Task: estimate the HSE06+D3 result for chalcopyrite CdSnAs<sub>2</sub>.
Answer: volume 27.2 Å³ per atom

Measurements on HgF2 (Fm-3m) find a volume of 14.17 Å³/atom (diffraction).
Task: estimate the vdW-DF-cx result for fluorite-type HgF<sub>2</sub>.
Answer: volume 14.3 Å³ per atom